Calculated properties

Compound & Space group & System & Theory & Result & experiment \\
\hline
trigonal RuIrNiAl$_3$ & P3m1, #156 & - & DFT (r2SCAN) & cell volume per atom 12.8 Å³ per atom & - \\
monoclinic BaLaTeS & C2/m, #12 & - & PET-OMAD-S (machine-learned potential) & B$_0$ 49 GPa & - \\
hexagonal Ba$_3$Sr$_3$B$_2$P$_2$O$_6$ & P$\bar{6}$m2, #187 & - & MS-PBEl & cell volume per atom 21.3 Å³ per atom & - \\
A15 Cr$_3$Pt & Pm$\bar{3}$n, #223 & at 6 GPa & DFT-PBEsol & cell volume per atom 12.1 Å³ per atom & Cr3Pt (Pm-3n) at ambient pressure: volume 13.03 Å³/atom (diffraction) \\
rhombohedral ScLiSe$_2$ & R3m, #160 & - & LDA+SOC & hole effective mass (harmonic mean over directions) 0.340 m_0 & - \\
A15 Nb$_3$Pt & Pm$\bar{3}$n, #223 & - & vdW-DF-cx & cell volume per atom 17.0 Å³ per atom & volume 17.16 Å³/atom (diffraction) \\
MgTe & R3m & at 2 GPa & LC-ωPBE & calculated minimum vertical band gap 8.108 eV & MgTe (zincblende, F-43m) at ambient pressure: band gap 3.4 eV (direct, low temperature) \\
Ca2Zn2SeS3 & C2 & - & DSH & calculated minimum vertical band gap 3.867 eV & - \\